formula, space group, experiment, method, E_f [eV/atom]
AgO, P63/mmc, AgO (P21/c): formation enthalpy -12.15 kJ/mol (298 K), PBE, 0.4
Ga2Sm, P6/mmm, formation enthalpy -221.1 kJ/mol (high-temperature direct synthesis calorimetry), r2SCAN, -0.8
Be7Co3Si2, I4/mmm, -, r2SCAN, -0.2
BiBaK, F-43m, -, vdW-DF-cx, -0.7
NiYbH3, Pm-3m, -, r2SCAN, -0.5
CoMnSi4, P4/mmm, -, r2SCAN, -0.2
indium(II) telluride-I, -, formation enthalpy -17.2 kcal/mol (298 K), r²SCAN+rVV10, -0.4
Rh6MgSb4, P-6m2, -, r2SCAN, -0.5